Simulation summary

Within PBE, the manganese sulfide MnS (space group I-4m2, no. 119) (-2.25% (001) biaxial strain, out-of-plane dimension fixed) is found to have a largest single-site spin moment (m_max) of 3.928 μB, an energy difference ΔE with respect to the unstrained lattice of 8.561 meV/atom and an average in-plane stress (tensile positive) of -2.896 GPa. In experiments on unstrained MnS (α, Fm-3m), the ordered moment is 5 μB (for Mn, low temperature, neutron diffraction).
Within BLYP, the calcium manganese oxide CaMnO2 (space group I4_1/amd, no. 141) is found to have a largest single-site spin moment (m_max) of 4.397 μB.
the bismuth iron aluminum oxide Bi2FeAlO6 (space group R3, no. 146) (under biaxial strain of +2% in the (0001) plane) was studied in PBE+U (remark: not the ground state), where its largest single-site spin moment (m_max) equals 4.339 μB.
the silver cobalt manganese oxide AgCoMnO4 (space group Pnma, no. 62) was studied in r2SCAN, where its largest single-site spin moment (m_max) equals 2.650 μB.
Within WC, the rubidium manganese telluride Rb2MnTe2 (space group Ibam, no. 72) (8 GPa) is found to have a largest single-site spin moment (m_max) of 4.056 μB.
the magnesium chromium oxide Mg2Cr3O8 (space group P6_3mc, no. 186) was studied in PBE+U, where its largest single-site spin moment (m_max) equals 2.230 μB.
Within rVV10, VMoSTe3 (space group P3m1, no. 156) is found to have a largest single-site spin moment (m_max) of 0.901 μB.
the mercury iron aluminum selenide HgFeAl4Se8 (space group F-43m, no. 216) was studied in PBE, where its largest single-site spin moment (m_max) equals 3.189 μB.
Within PBE+U, Rb2Cr2Sb2O7 (space group C2/m, no. 12) is found to have a largest single-site spin moment (m_max) of 2.810 μB.
VNbO4 (space group Cmmm) was studied in LAK, where its largest single-site spin moment (m_max) equals 1.805 μB.
Within r2SCAN, Ca2Cr2BO7 (space group P-421m) is found to have a largest single-site spin moment (m_max) of 2.430 μB.
the bismuth chromium iron oxide BiCr2FeO6 (space group R3, no. 146) was studied in r2SCAN, where its largest single-site spin moment (m_max) equals 4.020 μB.
the gadolinium manganese silicide GdMn4Si2 (space group Pnnm, no. 58) was studied in PBE+U, where its largest single-site spin moment (m_max) equals 6.900 μB.
Within PBEsol, Sb2FeGaO6 (space group R3, no. 146) (under biaxial strain of -3% in the (0001) plane) is found to have a largest single-site spin moment (m_max) of 3.901 μB and an average in-plane stress (tensile positive) of -9.337 GPa.
MnP-type FeAs (under biaxial strain of +0.75% in the (100) plane) was studied in LAK, where its largest single-site spin moment (m_max) equals 1.966 μB. As measured, unstrained FeAs (orthorhombic MnP-type, Pnma) has an ordered moment of 0.5 μB (powder, for Fe, 12 K, neutron diffraction).
Ca2HfCrO6 (space group Pm) was studied in r2SCAN, where its largest single-site spin moment (m_max) equals 1.980 μB.